{"formula": "PtAl2", "sg": "I4/mmm", "case": "-3% biaxial strain in the (001) plane", "xc": "EAM (force field)", "remark": "doubtful: it relaxed to a cell whose proportions differ from the given one's by over 8%", "volume [Å³ per atom]": 15.3, "experiment": "unstrained PtAl2 (Fm-3m): volume 17.20 Å³/atom (diffraction)"}
{"formula": "WMoSe3Te", "sg": "P3m1", "case": "uniaxially strained by -1.5% along [1-100]", "xc": "PET-OMat-S+D3(BJ) (machine-learned potential)", "minimum optical phonon frequency ω_min at the Γ point (imaginary modes negative) [cm⁻¹]": 23.86}
{"formula": "HfN", "sg": "P-6m2", "xc": "DFT (LDA)", "density of states within about 0.2 eV of the Fermi energy [states/eV per atom]": 0.744, "avg. Fermi velocity vF [10⁵ m/s]": 3.500}
{"formula": "AlB3N4", "sg": "Imm2", "xc": "PBE+D3(BJ)", "lattice parameter a [angstrom]": 2.638, "lattice parameter c [angstrom]": 4.705, "ρ [g/cc]": 2.330, "nearest-neighbor distance averaged over all atoms [angstrom]": 1.499, "shortest center-to-vertex distance in the N coordination polyhedron [angstrom]": 1.366, "maximum distance from N to its first-shell neighbors [angstrom]": 1.569}
{"formula": "EuSrSe2", "sg": "P4/mmm", "xc": "DFT-r2SCAN", "calculated band gap [eV]": 0.00}
{"formula": "RuCo3NiSi10", "sg": "Cm", "case": "4 GPa", "xc": "DFT-r2SCAN", "remark": "doubtful: the cells may differ in a second way, such as a distortion that only some of them made, so their differences needn't come from the stated change", "lattice parameter a [angstrom]": 12.35, "unit-cell parameter b [angstrom]": 3.738, "lattice parameter c [angstrom]": 9.243, "nearest-neighbor distance averaged over all atoms [angstrom]": 2.272, "shortest center-to-vertex distance in the Si coordination polyhedron [angstrom]": 2.237, "maximum distance from Si to its first-shell neighbors [angstrom]": 3.316}
{"formula": "Rb2GeSe3", "sg": "C2/m", "case": "-1.5% equibiaxial strain in (001)", "xc": "PET-OMat-S (machine-learned potential)", "volume [Å³ per atom]": 36.2, "experiment": "unstrained Rb2GeSe3 (C2/m): volume 33.99 Å³/atom (diffraction)"}
{"formula": "delafossite CuAlO2", "sg": "R-3m", "case": "-1.6% biaxial strain in the (0001) plane", "xc": "WC", "calculated band gap [eV]": 1.92}
{"formula": "In3GaTe2Se2", "sg": "P3m1", "case": "+2.4% biaxial strain in the (0001) plane", "xc": "HSE06@PBE", "remark": "doubtful: a single step from semilocal orbitals may not be sound here", "calculated Eg^dir [eV]": 0.383}
{"formula": "Fe8Co7Ni", "sg": "P4/mmm", "xc": "EAM (force field)", "bulk modulus B [GPa]": 179}
{"formula": "AuGa3", "sg": "Pm-3n", "xc": "optB88-vdW", "remark": "doubtful", "density of states within about 0.2 eV of the Fermi energy [states/eV per atom]": 0.324}
{"formula": "SiGe", "sg": "Cm", "xc": "DFT-PBE", "shortest center-to-vertex distance in the Si coordination polyhedron [angstrom]": 2.369, "maximum distance from Si to its first-shell neighbors [angstrom]": 2.433}
{"formula": "SrBeO2", "sg": "Cmcm", "xc": "DFT-r2SCAN", "hole eff. mass (directional harmonic avg.) [m0]": 1.367}
{"formula": "GeSi3O8", "sg": "C2/m", "xc": "rigid-ion Morse (force field)", "volume [Å³ per atom]": 8.6}
{"formula": "GeSiO4", "sg": "P2", "case": "-1.5% uniaxial strain along [001]", "xc": "HSE06@PBE", "calculated Eg^dir [eV]": 6.417}
{"formula": "CoCuAl", "sg": "F-43m", "case": "(111) plane strained biaxially by +1.5%, remaining dimensions unchanged", "xc": "DFT-PBEsol", "calculated band gap [eV]": 0.00}
{"formula": "NaLiGa8", "sg": "C2/m", "xc": "DFT-r2SCAN", "density of states within about 0.2 eV of the Fermi energy [states/eV per atom]": 0.186}
{"formula": "rutile cobalt(II) fluoride", "xc": "HSEsol", "remark": "doubtful: the step to a band edge, which was taken from another method's bands, may not hold here", "calculated Eg^dir [eV]": 4.814}
{"formula": "zinc-blende InP", "sg": "F-43m", "case": "+0.8% uniaxial strain along [001]", "xc": "GW (G0W0@PBE)", "calculated Eg^dir [eV]": 1.135, "experiment": "unstrained InP (zincblende, F-43m): band gap 1.34 eV (300 K, direct)"}
{"formula": "Nb3CP2", "sg": "P-3m1", "xc": "DFT-PBEsol", "volume [Å³ per atom]": 14.2}
{"formula": "In4PSb3", "sg": "Cm", "xc": "DFT-PBEsol", "average nearest-neighbor distance at the 4-coordinate In site [angstrom]": 2.756}
{"formula": "K3CO3F", "sg": "R-3c", "case": "-1% equibiaxial strain in (10-10)", "xc": "DFT-PBE", "strain energy [meV atom⁻¹]": 0.519, "average in-plane normal stress (+ tensile, − compressive) [GPa]": -0.439}
{"formula": "Mn2FePtNi12", "sg": "Pmmm", "xc": "MACE-MPA-0 (machine-learned potential)", "remark": "without LO-TO splitting", "maximum zone-center phonon frequency (no LO-TO splitting) [cm⁻¹]": 251}
{"formula": "B3 aluminum antimonide", "xc": "MACE-MPA-0 (machine-learned potential)", "ΔHf [eV atom⁻¹]": -0.17, "experiment": "formation enthalpy -50.4 kJ/mol, or -0.261 eV per atom"}